Compound, Space group, Case, Functional, Remark, Result, expt.
CoRbH3, P63/mmc, -, r2SCAN, -, density 3.59 g/cm³; energy above competing phases -14 meV/atom; cohesive energy 2.72 eV/atom; states at Fermi level 0.05 per eV per atom, -
antiperovskite AlCe3N, -, -, r2SCAN, -, formation energy -0.9 eV per atom, -
Li3Cr2P2O8F2, P-1, -, r2SCAN+U, -, magnetic moment 0.4 μB per atom, -
manganous ferrite (MnFe2O4), Imma, -, r2SCAN+U, -, density 4.99 g/cm³; energy above competing phases 30 meV/atom, "MnFe2O4 (jacobsite, Fd-3m): density 4.99 g/cm³ (X-ray density)"
Au2Sc, I4/mmm, (211) facet, r2SCAN, -, surface energy 1.5 J/m², -
GdPdZn2, Cmcm, -, r2SCAN, the magnetic order is undecided, magnetic moment 0.0 μB per atom, -
plumbous oxide (PbO), P4/nmm, -, HSE06, -, calculated band gap 2.2 eV, "band gap 1.9 eV (tetragonal alpha-PbO, optical measurement)"
Ni5B2, C2/c, -, r2SCAN, -, density 8.26 g/cm³; energy above competing phases 0 meV/atom; cohesive energy 5.35 eV/atom; states at Fermi level 0.46 per eV per atom, -
ScBiTe3, R3m, -, r2SCAN+D4, -, bulk modulus 29 GPa, -
wurtzite gallium monophosphide, P63mc, -, derived from the RPA on a second structure type (on r2SCAN's orbitals), -, absolute RPA energy difference from the rock-salt form 485 meV per atom, -
MnMg4B10, P6/mmm, -, r2SCAN, -, shear modulus 128 GPa; Young's modulus 304 GPa, -
NiSrH3, Pm-3m, -, r2SCAN, -, shear modulus 51 GPa; Young's modulus 129 GPa, -